{"compound": "3R-MoSSe", "space_group": "R3m", "method": "PBE+D3(BJ)", "volume per atom [Å^3/atom]": 18.3}
{"compound": "Pt2STe", "space_group": "R3m", "method": "PBE+D3(BJ)", "volume per atom [Å^3/atom]": 19.6}
{"compound": "VW2Si6", "space_group": "Fmmm", "method": "SevenNet-0 (machine-learned potential)", "volume per atom [Å^3/atom]": 13.4}
{"compound": "SrCaPd2In", "space_group": "Cc", "method": "r2SCAN", "volume per atom [Å^3/atom]": 24.4}
{"compound": "zinc-blende InSb", "space_group": "F-43m", "method": "PET-OMAD-S+D3(BJ) (machine-learned potential)", "volume per atom [Å^3/atom]": 33.3, "measured": "volume = 34.12 Å³/atom (diffraction)"}
{"compound": "CdHg3Te4", "space_group": "P-43m", "method": "PBEsol", "volume per atom [Å^3/atom]": 34.4}
{"compound": "AlGaB2N4", "space_group": "Amm2", "method": "PET-MAD-S 1.6+D3(BJ) (machine-learned potential)", "volume per atom [Å^3/atom]": 8.1}
{"compound": "orthorhombic NiGe", "method": "PET-OMat-S (machine-learned potential)", "volume per atom [Å^3/atom]": 13.6, "measured": "volume = 13.40 Å³/atom (diffraction)"}
{"compound": "1T-LiTiS2", "method": "PBE", "volume per atom [Å^3/atom]": 16.1, "measured": "volume = 16.03 Å³/atom (diffraction)"}
{"compound": "TaWS4", "space_group": "Cm", "method": "rev-vdW-DF2", "volume per atom [Å^3/atom]": 18.4}
{"compound": "Ga3PAsSb", "space_group": "Imm2", "method": "MACE-MPA-0 (machine-learned potential)", "volume per atom [Å^3/atom]": 24.6}
{"compound": "Al2Se3", "space_group": "Cc", "method": "r2SCAN", "volume per atom [Å^3/atom]": 25.3, "measured": "volume = 24.63 Å³/atom (diffraction)"}